crystal & space group & case & experiment & functional & remark & result \\
\hline
TiWS2Te2 & P-6m2 & +2% uniaxial strain along [11-20] & - & r2SCAN+rVV10 & - & lowest zone-center optical phonon frequency (negative if imaginary) 29.29 cm-1 \\
orthorhombic Cd$_{2}$Zn$_{2}$S$_{3}$Se & Pmm2, #25 & - & - & AM05 & - & directionally averaged hole effective mass (harmonic mean) 0.307 m_e \\
trigonal GaAl$_{3}$N$_{2}$As$_{2}$ & P3m1, #156 & - & - & PET-OMat-S (machine-learned potential) & - & lowest zone-center optical phonon frequency (negative if imaginary) 60.17 cm-1 \\
orthorhombic CaB$_{2}$C$_{2}$ & Pnnm, #58 & - & - & MACE-MPA-0 (machine-learned potential) & - & volume per atom 11 Å³/atom \\
rhombohedral NaAsSe$_{2}$ & R3m, #160 & - & NaAsSe2 (Pc): volume 25.47 Å³/atom (100 K, diffraction) & r2SCAN & - & volume per atom 23 Å³/atom \\
rhombohedral In$_{4}$BP$_{4}$Sb & R3m, #160 & at 3 GPa & - & rVV10 & doubtful & DOS near E$_{F}$ (about ±0.2 eV) 0.128 states/eV per atom \\
monoclinic GaAl$_{3}$P$_{3}$Sb & Cm, #8 & - & - & r2SCAN-L & - & electron band mass 0.19 m_e \\
rock-salt mercury selenide & - & - & HgSe (F-43m): band gap 0.0 eV (zero-gap material) & HSE03 & - & theoretical band gap E$_{g}$ 0.0 eV \\
monoclinic Sr$_{2}$Sc$_{3}$InO$_{8}$ & Cm, #8 & - & - & HSE06 & - & volume per atom 13 Å³/atom \\
TaNi2Ga & Fm-3m & - & - & PBEsol & - & DOS near E$_{F}$ (about ±0.2 eV) 0.544 states/eV per atom; ⟨v$_{F}$⟩ 3.688 10⁵ m/s; VRH shear modulus G 45.57 GPa; E$_{Hill}$ 127.7 GPa; C11 234.3 GPa; C12 205.3 GPa \\
monoclinic Sn$_{2}$Pt$_{2}$S$_{7}$Te & Cm, #8 & - & - & r2SCAN+SOC & doubtful: it includes the strain energy of another functional's geometry & enthalpy of formation -0.5 eV per atom \\
HfZr2S3Te3 & Cm & - & - & r2SCAN+rVV10+SOC & - & DOS near E$_{F}$ (about ±0.2 eV) 0.162 states/eV per atom \\
tetragonal Fe$_{6}$ZnSi & P4/mmm, #123 & - & - & r2SCAN & - & volume per atom 12 Å³/atom \\
corundum-type V2O3 & R-3c & +2.4% uniaxial strain along [0001], other dimensions held & - & r2SCAN & doubtful: two programs disagree under PBEsol & spin polarisation of the electronic states near the Fermi level 100 % \\
tetragonal Rb$_{2}$MnI$_{4}$ & I4/mmm, #139 & -0.75% (001) biaxial strain & - & M06-SX & - & net magnetic moment μ 0.0 μB per atom \\
rhombohedral Mg$_{2}$Cd$_{3}$SSe$_{4}$ & R3m, #160 & +1.5% (0001) biaxial strain & - & vdW-DF2 & - & energy relative to the unstrained structure 2.901 meV atom⁻¹; average in-plane stress (tensile positive) 1.110 GPa \\